DFT-PBEsol run on In3SbSe2 (space group Fmmm) finished: mean atomic volume = 25.5 Å³/atom
PET-OMat-S (machine-learned potential) run on Ta2WMo2 (space group I4mm) finished: mean atomic volume = 16.7 Å³/atom
PBEsol+D3 run on beta-carborundum, biaxially strained by +1% in the (110) plane finished: mean atomic volume = 10.6 Å³/atom [observed: unstrained SiC (F-43m): volume = 10.35 Å³/atom (diffraction)]
vdW-DF3-opt2 run on Zn2Si2P3As (space group C2) finished: mean atomic volume = 19.6 Å³/atom
DFT-HSE06 run on Ti4GaN2S (space group P-6m2) finished: mean atomic volume = 12.4 Å³/atom
DFT-PBEsol run on ScTiCo4 (space group F-43m) finished: mean atomic volume = 12.2 Å³/atom
PET-OMat-S (machine-learned potential) run on dipotassium telluride (K2Te) (space group Cmcm) finished: mean atomic volume = 40.7 Å³/atom [observed: K2Te (Fm-3m): volume = 45.15 Å³/atom (diffraction)]
rMS-RPBEl run on K2InBr5 (space group C2) finished: mean atomic volume = 47.3 Å³/atom
DFT (LDA) run on SeAs2O6F2 (space group P-3) finished: mean atomic volume = 13.4 Å³/atom
DFT-r2SCAN run on PbHgSeTe (space group P3m1) finished: mean atomic volume = 37.6 Å³/atom
PET-OMat-S (machine-learned potential) run on La2Rh (space group P-3m1) finished: mean atomic volume = 33.8 Å³/atom
DFT-r2SCAN run on Rh7Ga (space group Fm-3m), uniaxially strained by +0.8% along [001] finished: mean atomic volume = 13.7 Å³/atom
DFT-PBEsol run on ordered Cd0.25Zn0.75Se0.25Te0.75 (space group R3m), at a pressure of 8 GPa finished: mean atomic volume = 24.8 Å³/atom
DFT-r2SCAN run on AgCuCdGeSe4 (space group I-4) finished: mean atomic volume = 24.7 Å³/atom
DFT-r2SCAN run on ordered Cs0.5Rb0.5Li2As (space group Pmm2) finished: mean atomic volume = 26.1 Å³/atom
DFT-r2SCAN run on L12 Ni3Sn, uniaxially strained by +0.8% along [001] finished: mean atomic volume = 12.6 Å³/atom [observed: unstrained Ni3Sn (Pm-3m): volume = 13.03 Å³/atom (diffraction)]